Simulation summary

* 3R-moly disulfide (R3m): PBE hole mass (harmonic mean over directions) 0.681 m_e [observed: MoS2 (2H, P63/mmc): hole mass 0.8 m_e (in the basal plane, 20 K, ARPES)]
* ordered In0.5Al0.5P0.5As0.5 (R3m): PBE+D3 volume 24.4 Å³ per atom
* ScLuO3 (scandium lutetium oxide) (P3m1), +2.4% biaxial strain in the (0001) plane, other dimensions held: PBEsol (remark: doubtful) energy relative to the unstrained cell 17.06 meV/atom
* Y3Sc2AlN6 (yttrium scandium aluminum nitride) (P3m1): HSE06 calculated band gap 1.14 eV
* Ca5Mn4O9 (Cm): PBE+U energy of formation -2.71 eV per atom
* MgCd2S2Se (P3m1): PBEsol bulk modulus 57 GPa
* YInGa2N4 (P2/m), on the lattice of YInAl2N4: HSE06@PBE calculated smallest direct gap 1.771 eV
* ordered Hf0.5Zr0.5GeO4 (I-4), -3% biaxial strain in the (001) plane: r²SCAN lattice constant a 4.717 Å, lattice constant c 10.83 Å, density 7.484 g/cm³, mean distance to the nearest neighbour 1.808 Å, shortest distance from Ge to its first shell of neighbours 1.753 Å, longest distance from Ge to its first shell of neighbours 1.753 Å
* Sn4Ge2Se3Te3 (P2/m), at 2 GPa: rVV10 calculated band gap 0.00 eV
* MnFeSe2 (manganese iron selenide) (P-4m2): r²SCAN (remark: doubtful: it includes the strain energy of another functional's geometry) energy of formation -0.26 eV per atom
* vacancy-ordered double perovskite cesium palladium(IV) bromide: PBE (remark: doubtful) hole mass (harmonic mean over directions) 1.227 m_e
* Sn2CGe (P-4m2): r²SCAN volume 21.9 Å³ per atom
* CaGaSnH (calcium gallium tin hydride) (P3m1): LDA volume 18.8 Å³ per atom [observed: volume 20.68 Å³/atom (diffraction)]
* Nd2ZnTiO6 (P4/mmm), at 15 GPa: revTPSS (remark: doubtful: the cells may be in different spin or electronic states, so their differences needn't come from the stated change) density of states within about 0.2 eV of the Fermi level 1.409 states/eV per atom, spin polarisation near the Fermi level 96.45 %, largest spin moment on one atom 2.970 μB
* In5AlAs6 (indium aluminum arsenide) (P3m1), -1.5% biaxial strain in the (0001) plane: PET-MAD-S 1.6+D3(BJ) (machine-learned potential) volume 26.5 Å³ per atom
* Au (gold) (Fm-3m): LDA density of states within about 0.2 eV of the Fermi level 0.281 states/eV per atom, mean Fermi velocity 13.43 10⁵ m/s, shear modulus (Hill average) 26.53 GPa, Young's modulus (Hill average) 76.12 GPa, elastic constant C11 213.2 GPa, elastic constant C12 184.1 GPa [observed: shear modulus 29 GPa, Young's modulus 78 GPa (isotropic), C11 186 GPa (single crystal, 298 K, adiabatic), C12 164.5 GPa (single crystal)]
* TlAlSSe (P4/mmm): PBE density 6.131 g/cm³, mean distance to the nearest neighbour 2.797 Å, lattice constant a 3.956 Å, lattice constant c 5.925 Å, mean distance from the Al site to its 6 nearest neighbours 2.852 Å
* Nb4AlC3 (P63/mmc), +0.75% uniaxial strain along [1-100]: PBEsol density of states within about 0.4 eV of the Fermi level 0.289 states/eV per atom, energy relative to the unstrained cell 0.795 meV/atom, uniaxial stress, positive in tension 2.791 GPa
* rock-salt gadolinium monobismuthide, +1.6% biaxial strain in the (111) plane: PET-OMat-S (machine-learned potential) energy relative to the unstrained cell 2.853 meV/atom, mean in-plane stress, positive in tension 0.923 GPa
* Nb2CAs MAX phase, -2.4% biaxial strain in the (0001) plane: r²SCAN strain normal to the (0001) plane 2.340 %
* Sr2TiSnO6 (strontium titanium tin oxide) (Pmm2), at 7.5 GPa: PET-OMat-S (machine-learned potential) volume 12.6 Å³ per atom
* KMgSb (potassium magnesium antimonide) (P4/nmm), -3% biaxial strain in the (001) plane: LDA calculated smallest direct gap 1.438 eV
* WReSe4 (tungsten rhenium selenide), 2D slab: PBE work function 4.26 eV
* L12 MnNi3 (Pm-3m), -1.5% biaxial strain in the (001) plane: PBE density 8.581 g/cm³, mean distance to the nearest neighbour 2.484 Å, shortest distance from Ni to its first shell of neighbours 2.484 Å, longest distance from Ni to its first shell of neighbours 2.523 Å, strain normal to the (001) plane 1.606 %
* Pb2AlTaO6 (lead aluminum tantalum oxide) (Fm-3m): PBEsol energy of formation -2.32 eV per atom
* ordered PbGe0.5Si0.5 (C2/m): vdW-DF-cx density of states within about 0.2 eV of the Fermi level 0.376 states/eV per atom
* Ba2SnTiO6 (barium tin titanium oxide) (Fm-3m), +2% biaxial strain in the (001) plane: rigid-ion Morse (force field) energy relative to the unstrained cell 7.581 meV/atom, mean in-plane stress, positive in tension 4.383 GPa
* InTe (indium(II) telluride) (Fm-3m), -1% biaxial strain in the (001) plane: LDA density of states within about 0.2 eV of the Fermi level 0.418 states/eV per atom, energy relative to the unstrained cell 2.489 meV/atom, mean in-plane stress, positive in tension -1.221 GPa
* InF3 (indium trifluoride) (R-3c): revTPSS calculated smallest direct gap 4.545 eV [observed: band gap 8.2 eV]
* phi-AgIn2 (I4/mcm): PBEsol density of states within about 0.2 eV of the Fermi level 0.396 states/eV per atom
* Cr-Fe compound CrFe2 (Fmmm), +1% biaxial strain in the (001) plane: MEAM (force field) energy relative to the unstrained cell 2.521 meV/atom, mean in-plane stress, positive in tension 3.350 GPa
* Fe-Co-Pt compound Fe4CoPt5 (P4/mmm): PET-OMat-S (machine-learned potential) lowest optical phonon at the zone centre (negative if imaginary) 55.31 cm⁻¹